First-principles data

Within PBEsol, tetragonal In2Ga3As5 (space group I-4m2) (uniaxial strain ε = +0.75% along [110]) (remark: without LO-TO splitting) is found to have a maximum zone-center phonon frequency (no LO-TO splitting) of 259 cm^-1. Experimentally, unstrained In0.4Ga0.6As (alloy, F-43m) has a highest zone-centre phonon of 260 cm⁻¹ (far-infrared reflectivity).

Within PBEsol, orthorhombic Ga4TeSeS2 (space group Fmm2) (uniaxial strain ε = -1% along [001]) is found to have an average volume per atom of 22.4 A^3/atom.

tetragonal Y2ScInN4 (space group I-4m2) ((001) in-plane biaxial strain of +4.5%) was studied in PBE (remark: doubtful), where its average electronic part of the relative permittivity equals 9.909.

Within PBE, rhombohedral Li2Cd2NAs (space group R3m) (pressurized to 10 GPa) is found to have an average volume per atom of 15.1 A^3/atom.

Within WC, hexagonal NbMoS4 (space group P-6m2) (under biaxial strain of +3% in the (0001) plane, other dimensions fixed) is found to have an electronic DOS g(EF) of 0.477 states/eV per atom.

Within MACE-MPA-0 (machine-learned potential), MgInAlO4 (space group R3m) is found to have a polycrystalline shear modulus in the Voigt-Reuss-Hill approximation of 66.61 GPa, a Hill Young's modulus EH of 174.6 GPa, a C11 of 236.1 GPa, a C12 of 119.4 GPa, a C13 of 104.1 GPa and a C33 of 257.4 GPa.

TiWO5 (space group I4mm) was studied in LDA, where its average volume per atom equals 17.1 A^3/atom.

Within PBEsol, 6H-SiC (space group P63mc) (starting from the P63mc structure) is found to have a formation enthalpy of -0.27 eV atom⁻¹. In the lab, SiC (P63mc) shows a formation enthalpy of -65.2 kJ/mol (6H, 298 K).

orthorhombic HfZr3S8 (space group Amm2) was studied in MACE-MPA-0+D3(BJ) (machine-learned potential), where its average volume per atom equals 20.2 A^3/atom.

Within SevenNet-0 (machine-learned potential), tetragonal HfZr2Ti2N5 (space group I4/mmm) (under biaxial strain of +2.4% in the (110) plane, other dimensions fixed) is found to have an E(ε) − E(0) of 24.60 meV atom⁻¹ and an avg. in-plane stress (+ = tension) of 13.61 GPa.

tetragonal Re3MoO12 (space group P4/mmm) was studied in PBEsol, where its formation enthalpy equals -1.74 eV atom⁻¹.

B2 AlRu (space group Pm-3m) was studied in PBEsol, where its density of electronic states g(E) within roughly 0.2 eV on either side of the Fermi level equals 0.796 states/eV per atom and its Fermi velocity averaged over the Fermi surface equals 5.555 10⁵ m/s.

Within HSE06@PBE, rhombohedral InGaO3 (space group R3c) (+4.5% [0001] uniaxial strain, lateral dimensions fixed) is found to have a calculated band gap Eg of 2.97 eV. Experimentally, unstrained InGaO3 (β-Ga2O3 type, C2/m) has a band gap of 3.3 eV (approximate).

Within MACE-MPA-0 (machine-learned potential), AgNi2Al (space group P3m1) (-3.6% biaxial strain in the (10-10) plane) is found to have an average volume per atom of 13.2 A^3/atom.

monoclinic GeSi2O6 (space group C2) was studied in PBEsol, where its cell parameter a equals 8.666 Å, its unit-cell parameter b equals 4.931 Å, its c lattice constant equals 5.511 Å, its ρ equals 3.170 g/cc, its average nearest-neighbor distance ⟨dNN⟩ equals 1.639 Å and its lattice angle β of the conventional cell equals 90.64 deg.

Within LDA, hexagonal Ti2AlN (space group P63/mmc) (under biaxial strain of +1% in the (10-10) plane, other dimensions fixed) is found to have a density of electronic states g(E) within roughly 0.2 eV on either side of the Fermi level of 0.469 states/eV per atom.

tetragonal Ag2ClBr (space group P4/nmm) was studied in PBE+D3, where its formation enthalpy equals -0.56 eV atom⁻¹.

Within PBEsol, NiAs-type CrTe (antiferromagnetic order between adjacent (0001) planes) is found to have a highest spin moment of any atom of 3.128 Bohr magnetons and an E − E(FM start) of 50.73 meV per Cr atom. In experiments on CrTe (NiAs type, P63/mmc), the ordered moment is 2.45 μB (for Cr).

Within WC+SOC, tetragonal HfNbN2 (space group P4/mmm) is found to have a calculated band gap Eg of 0.00 eV.

Within PBE, WC-type MoN is found to have an average volume per atom of 10.2 A^3/atom. Experiment gives MoN (P63mc) a volume of 10.01 Å³/atom (diffraction).

Within SevenNet-0 (machine-learned potential), monoclinic Mg3Cd4HgSe8 (space group Pm) ((010) in-plane biaxial strain of -2%) is found to have an E(ε) − E(0) of 4.280 meV atom⁻¹ and an avg. in-plane stress (+ = tension) of -1.140 GPa.

Within PET-OMat-S (machine-learned potential), trigonal PbSi5C6 (space group P31m) is found to have a C44 of 130.8 GPa, a polycrystalline Poisson's ratio ν (Hill average) of 0.173, a polycrystalline P-wave velocity of 8.783 km s⁻¹, a transverse wave speed cT in a polycrystalline solid of 5.524 km s⁻¹ and a Debye temperature ΘD from the average sound velocity of 800.3 K.

monoclinic In4Ga2SbAs5 (space group C2) was studied in PBE+D3(BJ), where its formation enthalpy equals -0.17 eV atom⁻¹.

Within SevenNet-0 (machine-learned potential), cubic GeSe is found to have a polycrystalline shear modulus in the Voigt-Reuss-Hill approximation of 39.26 GPa, a Hill Young's modulus EH of 97.50 GPa, a C11 of 180.9 GPa, a C12 of 3.89 GPa and a C44 of 21.16 GPa.

Within PBE, HgBi2 (space group P6/mmm) is found to have a Debye temperature ΘD from the average sound velocity of 114.7 K.

GaAl2N3 (space group Immm) (+1.6% uniaxial strain along [100], other dimensions held) was studied in HSE06@PBE, where its calculated band gap Eg equals 3.90 eV. In experiments on GaAl2N3 (alloy, P63mc), the band gap is 4.87 eV (film, optical transmittance and reflectance).

Within PBE, monoclinic GeSiO4 (space group Cc) is found to have a formation enthalpy of -2.11 eV atom⁻¹.

Within PBE, orthorhombic Hf4Si3Ge (space group Cmmm) is found to have an average volume per atom of 18.2 A^3/atom.

Within PBE, hexagonal CrCoAs (space group P-62m) (remark: not the ground state) is found to have a ρ of 7.935 g/cc, an average nearest-neighbor distance ⟨dNN⟩ of 2.399 Å, a cell parameter a of 6.065 Å, a c lattice constant of 3.662 Å and a mean bond length between the Co site and its 4 nearest neighbours of 2.347 Å.

Within PBEsol, hexagonal BaCuP (space group P63/mmc) is found to have an average volume per atom of 22.5 A^3/atom.

orthorhombic SnO (space group Pmn21) (uniaxial strain ε = +1% along [001]) was studied in PBE+D3(BJ), where its lowest ω_opt(Γ) (< 0 if imaginary) equals 95.85 cm^-1.

Within PBEsol, rhombohedral MgZnO2 (space group R3m) ((0001) in-plane biaxial strain of +2.4%) is found to have an E(ε) − E(0) of 10.22 meV atom⁻¹ and an avg. in-plane stress (+ = tension) of 5.817 GPa.